Crystal; Space group; Functional; Result; observed
Ge1 I2; P4₁2₁2; HSE06 hybrid DFT; calculated min. direct gap 2.32 eV; Ge1 I2 (P-3m1): band gap 2.59 eV (optical measurement)
CsCuH2; Immm; r2SCAN meta-GGA; calculated min. direct gap 1.59 eV; -
Ca6 Ga1 Ni1 Sn1; Immm; r2SCAN meta-GGA; "D_calc 3.06 g/cm3; decomposition energy (negative if stable) 59 meV/atom; cohesion energy 2.94 eV per atom; electronic DOS g(EF) 0.53 per eV per atom"; -
Co3 P1; Pnma; r2SCAN meta-GGA; heat of formation -0.17 eV per atom; -
Cl5 H1 Mo2 O1; Pm; r2SCAN+rVV10; heat of formation -1.24 eV per atom; -
As1 Cr1 Mg2 Se1; P4/nmm; r2SCAN+rVV10; cell volume per atom 18.7 Å^3/atom; -
MgSn(BO3)2; R-3; PBE0; heat of formation -2.39 eV per atom; -
SrAlSbTe4; P21/m; r2SCAN meta-GGA; total magnetic moment per atom 0.00 Bohr magnetons per atom; -
Ag2 Ba1 K1 O4; P4/mmm; r2SCAN meta-GGA; "D_calc 5.90 g/cm3; decomposition energy (negative if stable) 77 meV/atom; cohesion energy 3.62 eV per atom; electronic DOS g(EF) 0.29 per eV per atom"; -
F4 K1 Mo1; P2₁/c; r2SCAN+U; D_calc 3.59 g/cm3; -
Cr2 O8 Pb1 Rb2; R3̄m; r2SCAN meta-GGA; cell volume per atom 16.1 Å^3/atom; -
Ca1 Ga2; P6₃/mmc; PBEsol, harmonic; "PBEsol frequency of the lowest zone-center optical mode (imaginary given as negative) 110 cm⁻¹; PBEsol wavenumber of the highest mode at q = 0 with no LO-TO correction 238 cm⁻¹; lowest phonon frequency at cell-doubling q-points (PBEsol, negative if imaginary) 73 cm⁻¹; GGA-PBEsol frequency of the leading phonon instability (negative, 0 if absent) 0 cm⁻¹; upper edge of the PBEsol phonon spectrum 242 cm⁻¹; average phonon wavenumber in GGA-PBEsol 156 cm⁻¹"; -